According to MACE-MPA-0 (machine-learned potential), alpha-quartz silica [P3₂21] has a cell volume per atom of 13.4 A^3/atom. As measured, SiO2 (P3221) has a volume of 12.54 Å³/atom (diffraction).
At the SCAN level, a sheet of SnTe shows an electron affinity (EA) of 3.35 eV.
According to PBE, ordered Ga₀.₅Al₀.₅P [R3m] (on the lattice of GaAlAs2) has an elastic stiffness coefficient c33 of 111.8 GPa, an elastic stiffness coefficient c44 of 39.07 GPa, a νH of 0.131, a longitudinal sound velocity vl (polycrystalline) of 6.026 km s⁻¹, a S-wave velocity of the polycrystalline material of 3.926 km s⁻¹ and a θD from elastic constants of 446.7 K.
At the PBE level, hcp Co [P63/mmc] (+0.8% biaxial strain in the (0001) plane) shows a net magnetic moment μ of 1.59 Bohr magnetons per atom. Measurements on unstrained Co (hexagonal, P63/mmc) find a saturation moment per atom of 1.71 μB (low temperature).
At the PET-OMat-S (machine-learned potential) level, half-Heusler LuPtBi [F-43m] shows a cell volume per atom of 24.7 A^3/atom.
At the PBEsol level, InAlO₃ [R3c] (+2% uniaxial strain along [1-100], other dimensions held) shows a calculated energy band gap of 2.32 eV.
According to PBEsol, CoAgCu [P3m1] (-4.5% biaxial strain in the (0001) plane) (remark: doubtful) has a mean in-plane stress (negative in compression) of -21.20 GPa.
According to PBE, MoSi₇C₈ [R3m] (at 2 GPa) has a near-Fermi-level density of states (DOS, window half-width ≈ 0.4 eV) of 0.144 states/eV per atom.